Simulation summary

Within AM05, a neutral missing aluminum atom in AlFe2BiO6 [R3] (cell size N_atoms = 40) is found to have a net spin moment of the cell of 3 μB and a largest spin moment on one atom of 3.721 μB. a HfSnS3(010) slab [Pnma] (7.4 Å thick film) was studied in GGA-PBEsol, where its electron affinity equals 4.38 eV. Within GGA-PBEsol, Sn4PbSe5 [I4/mmm] is found to have a volume of 26.7 Å³ per atom. The (100) surface of InGaP2 [Pmn21] (8.0 Å film) was studied in MACE-MPA-0+D3(BJ) (machine-learned potential), where its surface energy equals 0.76 J/m². Within vdW-DF2, a SnMgN2(11-20) slab [P3m1] (5.2 Å thick film) is found to have a calculated smallest direct gap of 0.246 eV. Measurements on bulk SnMgN2 (alloy, Fm-3m) find a band gap of 2.3 eV. Within GGA-PBEsol, an InLiS2(11-20) slab [R3m] (5.6 Å thick film) is found to have a mean distance to the nearest neighbour of 2.433 Å, a distance between the film's outermost nuclei of 4.134 Å and a shortest distance between two atoms of 2.395 Å. Within DFT-LDA, B20 MnSi is found to have a lattice constant a of 4.435 Å, a density of 6.323 g/cm³, a mean distance to the nearest neighbour of 2.244 Å and a shortest distance between two atoms of 2.244 Å. In experiments on it, a = 4.556 Å (diffraction) and the density is 5.85 g/cm³ (X-ray). Within GGA-PBEsol, a LiB2C4(010) slab [Amm2] (7.9 Å thick film) is found to have a work function of 5.93 eV.